DFT results

BaGa₂I₆ (space group R3, #146) | HSE06 with spin-orbit coupling | calculated electronic band gap: 3.34 eV
Ga2TeSe2 (space group I41md) | DFT-HSE06 | calculated electronic band gap: 2.60 eV
O₆₄PSr₂₄V₁₅ (space group R3m, #160) | DFT-r2SCAN | calculated electronic band gap: 4.06 eV
NaCl-type HV | DFT-r2SCAN | calculated electronic band gap: 0.00 eV
H-LaBO3 (space group P21/m) | DFT-HSE06 | calculated electronic band gap: 6.23 eV
CScTa (space group P-3m1, #164) | r2SCAN+rVV10 | calculated electronic band gap: 0.00 eV
As₂InO₈Y (space group I-4m2, #119) | DD-RSH-CAM with spin-orbit coupling | calculated electronic band gap: 6.09 eV
CuInMnSe₃ (space group C222₁, #20) | DFT-HSE06 | calculated electronic band gap: 1.49 eV
Ag₂BaGeS₄ (space group I-42m, #121) | DFT-HSE06 | calculated electronic band gap: 1.67 eV; vs experimental value: band gap = 2.02 eV (powder, UV-Vis-NIR diffuse reflectance)
CFKO₃Zn (space group P-6c2, #188) | DFT-HSE06 | calculated electronic band gap: 6.33 eV
Ac₃O₇U (space group Cmcm, #63) | DFT-HSE06 | calculated electronic band gap: 3.75 eV
Gd₃Te₄ (space group I-43d, #220) | DFT-HSE06 | calculated electronic band gap: 0.00 eV
Ba2YFeO5 (space group P21/c) | DFT-HSE06 | calculated electronic band gap: 4.39 eV
BiCaO₃ (space group R3, #146) | DD-RSH-CAM with spin-orbit coupling | calculated electronic band gap: 3.83 eV
Si2BP (space group I-42d) | an optimally tuned hybrid | calculated electronic band gap: 0.97 eV
Cd₃SnTe₁₂Zn₈ (space group P1, #1) | HSEsol | calculated electronic band gap: 1.08 eV
As₅Ga₁₈O₄₂P (space group P1, #1) | r2SCANh | calculated electronic band gap: 4.57 eV
AsO₆₄Si₃₁ (space group C2, #5) | DFT-r2SCAN | calculated electronic band gap: 1.60 eV
Nb₂Si₂Ta (space group P4/mbm, #127) | DFT-r2SCAN | calculated electronic band gap: 0.00 eV
Tl2HfBr6 (space group R-3) | DFT-HSE06 | calculated electronic band gap: 4.06 eV
BaZnOS (space group Cmcm) | DFT-HSE06 | calculated electronic band gap: 3.41 eV; vs experimental value: band gap = 3.9 eV (powder, diffuse reflectance)
Pr2ZnAl (space group P4/mmm) | DFT-r2SCAN (remark: 4f levels left out) | calculated electronic band gap: 0.00 eV
O₆Sc₃Y (space group P2₁/m, #11) | DD-RSH-CAM with spin-orbit coupling | calculated electronic band gap: 5.42 eV
Fe₃H₃O₁₁P₂ (space group Pbcn, #60) | r2SCAN+U | calculated electronic band gap: 2.45 eV